DFT results

crystal & symmetry & case & theory & result & expt. \\
\hline
PtTe & R-3m, no. 166 & ε_biax = -2% in the (0001) plane & PBE+D3(BJ) & lattice constant a 3.886 Å; c-axis lattice parameter 20.20 Å; ρ 12.17 g/cm3; average nearest-neighbor distance 2.590 Å; shortest Te–X distance (X in the first shell) 2.590 Å; longest Te bond length in the first coordination shell 2.590 Å & unstrained PtTe (ZrCl-type rhombohedral, R-3m): a = 3.961, c = 19.815 Å (200 K, hexagonal setting, single crystal x-ray diffraction) \\
NiCoHfY & Pmc2_1, no. 26 & - & PBE & lattice constant a 4.225 Å; b 5.139 Å; c-axis lattice parameter 6.567 Å; ρ 8.968 g/cm3; average nearest-neighbor distance 2.613 Å; shortest Ni–X distance (X in the first shell) 2.563 Å & - \\
Ga4TeSe3 & P3m1 & at 3 GPa & PBE+D3(BJ) & lattice constant a 3.790 Å; c-axis lattice parameter 30.85 Å; ρ 5.567 g/cm3; average nearest-neighbor distance 2.460 Å; shortest Se–X distance (X in the first shell) 2.472 Å; longest Se bond length in the first coordination shell 2.479 Å & - \\
W2TeO9 & Cmmm, no. 65 & under 2.5 GPa pressure & PBE & lattice constant a 7.411 Å; b 12.71 Å; c-axis lattice parameter 3.815 Å; ρ 5.909 g/cm3; average nearest-neighbor distance 1.909 Å; shortest O–X distance (X in the first shell) 1.907 Å & - \\